* Sn<sub>2</sub>CaK<sub>2</sub>S<sub>4</sub> (C2/m, monoclinic), (100) plane strained biaxially by +3.6%, remaining dimensions unchanged: optB88-vdW calculated electronic band gap 1.1 eV
* MgNaSb (F-43m, cubic): M08-HX calculated electronic band gap 3.6 eV
* CdAgLaSb<sub>2</sub> (P3m1, trigonal), under +4.5% shear between [11-20] and [1-100]: hybrid DFT (HSE06) calculated electronic band gap 0.4 eV
* gallium(III) arsenide (P4<sub>2</sub>/mnm, tetragonal), (001) plane strained biaxially by +3.6%, remaining dimensions unchanged: DFT (r2SCAN) calculated electronic band gap 0.4 eV; vs measured: unstrained GaAs (F-43m): band gap = 1.42 eV (296 K, photoluminescence peak)
* ordered In<sub>0.5</sub>Ga<sub>0.5</sub>Te (P3m1, trigonal): HSE06+D3(BJ) calculated electronic band gap 0.7 eV
* Be<sub>3</sub>Hg<sub>3</sub>Se<sub>4</sub>Te<sub>2</sub> (P3m1, trigonal): hybrid DFT (HSE06) calculated electronic band gap 0.4 eV
* In<sub>4</sub>PAs<sub>2</sub>Sb (I-4, tetragonal): hybrid DFT (HSE06) calculated electronic band gap 0.4 eV
* HfRuAl2 (I-4m2): hybrid DFT (HSE06) calculated electronic band gap 0.5 eV